- rutile titanium(IV) oxide [P42/mnm], uniaxial strain ε = -1.6% along [001]: Buckingham (force field) V/N 10 Å^3/atom; vs lab value: unstrained TiO2 (P42/mnm): volume 10.39 Å³/atom (diffraction)
- Zn3CdS2Te2 [Cmm2]: PET-OMAD-S (machine-learned potential) V/N 25 Å^3/atom
- Ge4SSeTe2 [Pm], under biaxial strain of -0.5% in the (010) plane: DFT-PBEsol V/N 24 Å^3/atom
- NbW3S7Se [P3m1], +0.8% uniaxial strain along [11-20]: rev-vdW-DF2 V/N 19 Å^3/atom
- Cd2HgTe3 [I-4m2]: DFT-PBEsol V/N 34 Å^3/atom
- Sc3GaO6 [R-3]: DFT-r2SCAN V/N 12 Å^3/atom
- cobalt monoaluminide [P213]: SevenNet-0 (machine-learned potential) V/N 12 Å^3/atom
- CdPbS2 [Pmn21]: PET-MAD-S 1.6 (machine-learned potential) (remark: doubtful: it relaxed to a cell whose proportions differ from the given one's by over 8%) V/N 25 Å^3/atom
- CuIn2 [Fm-3m], uniaxial strain ε = -0.8% along [001]: DFT (LDA) V/N 20 Å^3/atom
- ZnCd2Te3 [I-4m2], at 2 GPa: Stillinger-Weber (force field) V/N 31 Å^3/atom
- SnSi3C2Ge2 [Cm]: DFT-PBEsol V/N 16 Å^3/atom
- MoBaS3 [P63/mmc]: SevenNet-l3i5 (machine-learned potential) V/N 23 Å^3/atom
- Al2InSb3 [P3m1]: PET-OMAD-S (machine-learned potential) V/N 31 Å^3/atom
- SnPdAuIn [P3m1]: MACE-MPA-0 (machine-learned potential) V/N 22 Å^3/atom
- rock-salt GaTe [Fm-3m], at 4 GPa: DFT-r2SCAN V/N 23 Å^3/atom; vs lab value: GaTe (C2/m) at ambient pressure: volume 29.94 Å³/atom (diffraction)
- Sn4Cu2AuCo [P3m1], uniaxial strain ε = -2% along [11-20]: PET-OMat-S (machine-learned potential) V/N 20 Å^3/atom
- CrWO6 [Amm2]: rev-vdW-DF2 V/N 14 Å^3/atom
- wurtzite MgTe [P63mc]: PBEsol+D3 V/N 33 Å^3/atom; vs lab value: volume 33.00 Å³/atom (diffraction)
- Be3Cd3SSe5 [P3m1]: WC V/N 22 Å^3/atom
- AlInPSb [P3m1], under biaxial strain of -3% in the (11-20) plane: DFT-PBE V/N 27 Å^3/atom
- NaS [P63/mmc]: WC V/N 27 Å^3/atom; vs lab value: NaS (R-3m): volume 26.23 Å³/atom (diffraction)
- CuIr3Ni2 [P3m1]: DFT-PBEsol V/N 13 Å^3/atom
- Ti2CaBaO6 [Imm2], under biaxial strain of +2% in the (100) plane: DFT-PBEsol V/N 13 Å^3/atom
- LiMg7 [P-6m2], +0.5% biaxial strain in the (0001) plane: CHGNet 0.3.0 (machine-learned potential) V/N 23 Å^3/atom